Compound	Symmetry	System	Theory	Remark	Result	observed
ordered In$_{0.25}$Ga$_{0.75}$N	R3m	-	r²SCAN	without LO-TO splitting	highest optical phonon frequency at Γ 729 cm^-1	-
YTiInGa	F$\bar{4}$3m	on the lattice of YScInGa	r²SCAN	-	density of states within about 0.2 eV of the Fermi energy 0.609 states/eV per atom; Fermi-surface average of v$_{F}$ 4.488 10⁵ m/s; spin polarization ratio near the Fermi energy 30.23 %; largest on-site spin moment 1.581 μB	-
ordered Mg$_{0.2}$Zn$_{0.8}$Te	R$\bar{3}$m	-	PBEsol	-	density of states within about 0.2 eV of the Fermi energy 0.375 states/eV per atom	-
Li2UO4	I4/mmm	-	r²SCAN-L	-	atomic volume 14 Å3/atom	Li2UO4 (Pnma): volume = 11.73 Å³/atom (diffraction)
B$_{2}$PSb	R3m	-	BEEF-vdW	-	atomic volume 15 Å3/atom	-
Cs$_{2}$SeN$_{2}$	R$\bar{3}$m	-	AM05	-	m$_{e}$* 1.24 mₑ	-
LaInS2	R-3m	-	PBEsol	-	θ$_{D}$^el 228.3 K	-
SnSi3Ge6	Cm	-	r²SCAN	-	volumetric mass density 4.608 g/cm3; mean nearest-neighbour (NN) spacing 2.418 Å; unit-cell parameter a 20.89 Å; unit cell dimension b 4.022 Å; lattice constant c 5.692 Å; β (conventional cell) 105.7 deg	-
Ge$_{2}$Si$_{3}$C$_{3}$	P3m1	+4.5% shear strain between [11-20] and [1-100]	r²SCAN	-	mean nearest-neighbour (NN) spacing 1.977 Å; shortest Si–neighbor distance in the first coordination shell 1.890 Å	-
GaBrCl$_{2}$	P1	on the lattice of InBrCl2	N12-SX	-	calculated smallest direct gap 3.921 eV	-
KFe2IO6	R3	-	r²SCAN+rVV10	doubtful	directionally averaged hole effective mass (harmonic mean) 2.652 mₑ	-
CaF2-type cobalt disilicide	-	+2% biaxial strain in the (111) plane, other dimensions held	r²SCAN	-	electrical resistivity at 300 K 10 μΩ cm	unstrained CoSi2 (fluorite, Fm-3m): resistivity = 15 μΩ cm (298 K, approximate)
ordered Ta$_{0.5}$Nb$_{0.5}$Ga	Pm	-	AM05	-	density of states within about 0.4 eV of the Fermi energy 0.288 states/eV per atom	-
post-perovskite magnesium metagermanate	-	+0.75% uniaxial strain along [010]	r²SCAN50	-	calculated smallest direct gap 8.324 eV	unstrained MgGeO3 (Pbca): optical gap = 5.68 eV (polycrystal, 295 K, diffuse reflectance)
chromium monogermanide	P2$_{1}$3	+1.5% biaxial strain in the (001) plane, other dimensions held	MACE-MPA-0 (machine-learned potential)	without LO-TO splitting	highest optical phonon frequency at Γ 239 cm^-1	-
Al$_{2}$Se$_{5}$	I4/m	+0.5% biaxial strain in the (001) plane	WC	-	calculated smallest direct gap 1.746 eV	-